compound	space group	system	method	result	lab value
rhombohedral CdB2TiO6	R-3	-	LDA+U	mean electron mass 1.85 electron masses	-
1T-PdSe2	-	at 20 GPa	PET-MAD-S 1.6 (machine-learned potential)	volume 17 Å³ per atom	PdSe2 (Pbca) at ambient pressure: volume = 21.20 Å³/atom (diffraction)